First-principles data

| Crystal | Symmetry | Case | measured | Functional | Result |
|---|---|---|---|---|---|
| ordered In₀.₅Sc₀.₅N | P4̄m2, No. 115 | - | - | PET-OMAD-S (machine-learned potential) | elastic constant C44 55.08 GPa; ν_VRH 0.357; longitudinal sound speed in the polycrystalline material 6.076 km s⁻¹; transverse acoustic velocity vT in polycrystalline form 2.866 km s⁻¹; Debye temperature derived from elastic moduli 390.7 K |
| ZrSiC2 | R3m | +2.25% uniaxial strain along [0001] | - | PBEsol | elastic constant C44 -22.07 GPa; elastic strain energy 6.329 meV atom⁻¹; applied uniaxial stress (σ > 0 for tension) 6.941 GPa |
| Ti₂CuAl | I4/mmm, No. 139 | - | - | PET-OMat-S (machine-learned potential) | elastic constant C44 94.32 GPa; ν_VRH 0.356; longitudinal sound speed in the polycrystalline material 5.797 km s⁻¹; transverse acoustic velocity vT in polycrystalline form 2.739 km s⁻¹; Debye temperature derived from elastic moduli 370.3 K |
| GaAl2P3 | P3m1 | - | - | PET-OMAD-S (machine-learned potential) | elastic constant C44 37.78 GPa; ν_VRH 0.275; hardness (Vickers, empirical estimate) 6.519 GPa; longitudinal sound speed in the polycrystalline material 6.867 km s⁻¹; transverse acoustic velocity vT in polycrystalline form 3.828 km s⁻¹; Debye temperature derived from elastic moduli 464.8 K |
| InGaB2N4 | I-4 | - | - | PET-OMAD-S (machine-learned potential) | elastic constant C44 191.3 GPa; ν_VRH 0.256; longitudinal sound speed in the polycrystalline material 8.431 km s⁻¹; transverse acoustic velocity vT in polycrystalline form 4.831 km s⁻¹; Debye temperature derived from elastic moduli 770.6 K |
| rhombohedral antimony | R3̄m, No. 166 | - | C44 = 39.5 GPa (single crystal, 298 K), Poisson's ratio = 0.33 (rhombohedral, polycrystal, derived from measured elastic moduli), longitudinal speed of sound = 3140 m/s (rhombohedral, 293 K), transverse speed of sound = 1.8 km/s (α-As type), Debye temperature = 211 K (low-temperature value) | PET-OMAD-S (machine-learned potential) | elastic constant C44 31.48 GPa; ν_VRH 0.232; longitudinal sound speed in the polycrystalline material 3.254 km s⁻¹; transverse acoustic velocity vT in polycrystalline form 1.921 km s⁻¹; Debye temperature derived from elastic moduli 204.5 K |
| fluorite-type LaH2 | Fm-3m | - | Debye temperature = 243 K | PBE | elastic constant C44 48.52 GPa; ν_VRH 0.287; longitudinal sound speed in the polycrystalline material 4.682 km s⁻¹; transverse acoustic velocity vT in polycrystalline form 2.560 km s⁻¹; Debye temperature derived from elastic moduli 343.9 K |
| Heusler TiCu2In | Fm-3m | - | - | LDA | elastic constant C44 97.71 GPa; ν_VRH 0.336; longitudinal sound speed in the polycrystalline material 5.150 km s⁻¹; transverse acoustic velocity vT in polycrystalline form 2.562 km s⁻¹; Debye temperature derived from elastic moduli 354.2 K |
| marshite (copper(I) iodide) | - | - | C44 = 18.2 GPa (sphalerite), longitudinal speed of sound = 2.797 km/s (zincblende, single crystal, 300 K, Hill average of single-crystal constants, ultrasonic pulse), Debye temperature = 165 K (from elastic constants, from the elastic constants measured by Hanson et al.) | PBEsol | elastic constant C44 24.02 GPa; ν_VRH 0.354; longitudinal sound speed in the polycrystalline material 3.481 km s⁻¹; transverse acoustic velocity vT in polycrystalline form 1.655 km s⁻¹; Debye temperature derived from elastic moduli 187.1 K |
| rock salt lanthanum monosulfide | - | - | Debye temperature = 276 K (NaCl type, calorimetric, from specific heat at helium temperatures) | PBE | elastic constant C44 23.29 GPa; ν_VRH 0.287; longitudinal sound speed in the polycrystalline material 4.965 km s⁻¹; transverse acoustic velocity vT in polycrystalline form 2.713 km s⁻¹; Debye temperature derived from elastic moduli 305.0 K |
| B2 cobalt aluminide | Pm3̄m, No. 221 | - | Debye temperature = 630 K (calorimetric, adiabatic low-temperature calorimetry) | PBE | elastic constant C44 140.7 GPa; ν_VRH 0.247; longitudinal sound speed in the polycrystalline material 7.270 km s⁻¹; transverse acoustic velocity vT in polycrystalline form 4.215 km s⁻¹; Debye temperature derived from elastic moduli 615.2 K |
| Ta2Si | I4/mcm | - | - | PET-OMAD-S (machine-learned potential) | elastic constant C44 109.5 GPa; ν_VRH 0.295; longitudinal sound speed in the polycrystalline material 4.790 km s⁻¹; transverse acoustic velocity vT in polycrystalline form 2.582 km s⁻¹; Debye temperature derived from elastic moduli 341.8 K |